First-principles data

- CoFe4Ti (F-43m): PBEsol density of states N(E) averaged over approximately EF ± 0.2 eV 1.378 states/eV per atom, spin polarization ratio near the Fermi energy -36.54 %, largest local spin magnetic moment μ_spin 1.694 μ_B
- Li2MgI4 (Cmmm): TM volume 29.3 A^3/atom
- As2BaNbO8 (P-3m1): MACE-MPA-0 (machine-learned potential) volume 16.8 A^3/atom
- As2BrClSr4 (P2/m), P2/m ordering, 46% unlike pairs: HSEsol calculated energy gap 1.93 eV
- AlBa2Ni (R3m): PBEsol+DMFT largest local d moment surviving at long times in the paramagnet 0.053 μ_B, maximum instantaneous local moment of a d shell 0.917 μ_B, quasiparticle mass enhancement 1/Z 1.063
- Sn3Cd4SeTe6 (C2/m): PBEsol ΔHf -0.30 eV atom⁻¹
- BiEu2Sb2 (Immm), at 2 GPa: PBEsol length of lattice vector a 4.363 angstrom, unit-cell parameter b 7.582 angstrom, c lattice constant 8.636 angstrom, crystal density 8.793 g/cm^3, mean nearest-neighbour distance 3.143 angstrom, shortest Eu nearest-neighbour distance 3.250 angstrom
- ordered Hf0.125Ti0.875O2 (P1), ε_[001] = +1%, uniaxial: LAK calculated energy gap 2.98 eV
- As2GaIn3Sb2 (Pmm2), (001) biaxial strain, ε∥ = +3%, ε⊥ = 0: PET-OMat-S (machine-learned potential) E(ε) − E(0) 15.86 meV per atom, average in-plane stress (σxx + σyy)/2 (tensile > 0) 2.518 GPa
- HI2Lu (P63/mmc), ε_[11-20] = -0.8%, uniaxial: rev-vdW-DF2 volume 25.1 A^3/atom
- CoFePd4Si10 (C2/m): HSE12s density of states N(E) averaged over approximately EF ± 0.4 eV 0.297 states/eV per atom, spin polarization ratio near the Fermi energy 13.21 %, largest local spin magnetic moment μ_spin 2.785 μ_B
- C7H3IN4 (P21), at 1.5 GPa: rVV10 volume 12.0 A^3/atom [observed: C7H3IN4 (P21) at ambient pressure: volume = 13.22 Å³/atom (100 K, diffraction)]
- Ag2As4Sr3Zn2 (P-3m1): PET-MAD-S 1.6 (machine-learned potential) bulk modulus 55 GPa
- Al3AsInSb3 (P3m1): PBEsol volume 29.0 A^3/atom
- HfMo4O16Zr (C2/m): PET-OMAD-S (machine-learned potential) volume 16.4 A^3/atom
- Cu4GeS6Si (P1): DD-PBE0 calculated energy gap 1.12 eV